[PBEsol] orthorhombic AlBNP [Pmm2], -2.4% [001] uniaxial strain: density of states within about 0.2 eV of the Fermi energy = 0.159 states/eV per atom, average electron speed at the Fermi level = 8.864 10⁵ m/s, ħω_p (directional average) = 5.699 eV, bulk resistivity × MFP, directional mean = 14.67 10⁻¹⁶ Ω m²
[CHGNet 0.3.0 (machine-learned potential)] monoclinic Au5Ta [C2/m], (001) biaxial strain, ε = -1.5% (remark: doubtful: it relaxed to a cell whose proportions differ from the given one's by over 8%): lowest ω_opt(Γ) (< 0 if imaginary) = 26.82 1/cm
[r²SCAN+SOC] L12 SnPt3 [Pm-3m]: cell volume per atom = 16.3 Å³ per atom [measured: volume = 16.00 Å³/atom (diffraction)]
[WC] tetragonal GaCo2Sc3 [P4/mmm], -3.6% [001] uniaxial strain: net magnetization = 0.13 μB per atom
[PBEsol] orthorhombic ordered Ga0.75In0.25As0.5Sb0.5 [Pmm2]: cell volume per atom = 27.0 Å³ per atom
[PET-OMat-S (machine-learned potential)] trigonal ZnRbNaS2 [P3m1]: lowest ω_opt(Γ) (< 0 if imaginary) = 56.13 1/cm
[HSEsol] TiMnRhSi [F-43m]: calculated smallest valence-to-conduction band gap at the same k-point = 1.746 eV, reciprocal of the direction-averaged inverse hole effective mass = 0.392 mₑ, modulus of rigidity (Hill average) = 158.8 GPa, Young's modulus (Voigt–Reuss–Hill average) = 395.6 GPa, elastic constant C11 = 477.8 GPa, elastic constant C12 = 150.0 GPa
[HSE06] CaCoAlSi2 [I-4m2]: formation energy from the elements = -0.31 eV per atom
[r²SCAN+rVV10] B19 AuTi martensite, (001)-plane biaxial strain: +1.5%, cell clamped out of plane: net magnetization = 0.58 μB per atom
[LAK] cubic MnVCs2F6 [Fm-3m]: formation energy from the elements = -3.21 eV per atom
[WC] tetragonal ZnRh2Mo [I4/mmm]: density of states within about 0.2 eV of the Fermi energy = 0.709 states/eV per atom, average electron speed at the Fermi level = 3.164 10⁵ m/s
[PBEsol] tetragonal Cu4YMg3 [P4/mmm]: cell volume per atom = 16.6 Å³ per atom
[GAM] InGa4Sb2P3 [Cm]: cell volume per atom = 25.8 Å³ per atom
[r²SCAN] monoclinic Lu3LaN2Se2F2 [Cm], (010) biaxial strain, ε = +0.5% (remark: without LO-TO splitting): highest Γ-point phonon frequency = 595 1/cm
[r²SCAN] trigonal Al2Mo5TiC4 [P3m1]: calculated E_gap = 0.00 eV
[PBEsol] HfCuGa [Immm]: lowest ω_opt(Γ) (< 0 if imaginary) = -65.60 1/cm